- C6HfZr5 in C2/m, monoclinic: revTPSS V/N 12.8 Å3/atom
- Ge3La2Li in Fmmm, orthorhombic: r2SCAN+rVV10 V/N 22.9 Å3/atom
- Dy4HgSe2 in Cmcm: r2SCAN+rVV10 V/N 25.9 Å3/atom
- pyrolusite (MnO2): r2SCAN+U V/N 9.2 Å3/atom [experimental value: volume 9.25 Å³/atom (diffraction)]
- FO3Rb7 in Cmcm, orthorhombic: r2SCAN meta-GGA V/N 26.9 Å3/atom
- Ga16Ni7Ti6 in Fm-3m, cubic: r2SCAN meta-GGA V/N 14.0 Å3/atom
- MoO6V3 in R3, rhombohedral: r2SCAN+U V/N 10.6 Å3/atom
- CsAsTeO6 in P312: HSE06 hybrid DFT V/N 16.7 Å3/atom
- Ga2PdSr in Cmcm, orthorhombic: r2SCAN meta-GGA V/N 21.8 Å3/atom
- Bi3Ge6O18Pd in P1, triclinic: r2SCAN meta-GGA V/N 14.8 Å3/atom
- CdAlSbS in R3m: r2SCAN meta-GGA V/N 27.3 Å3/atom
- AgCuIn2S8Sn2 in Imm2, orthorhombic: r2SCAN+rVV10 V/N 21.4 Å3/atom
- Mo2O6V in P42/mnm, tetragonal: r2SCAN+U+rVV10 V/N 10.9 Å3/atom
- Rh3SnSr2 in R-3m, rhombohedral: r2SCAN meta-GGA V/N 20.6 Å3/atom
- Ba8O32RuSr7 in P1, triclinic: r2SCAN meta-GGA V/N 15.8 Å3/atom
- AuIr2Y5 in I4/mcm, tetragonal: r2SCAN meta-GGA V/N 24.5 Å3/atom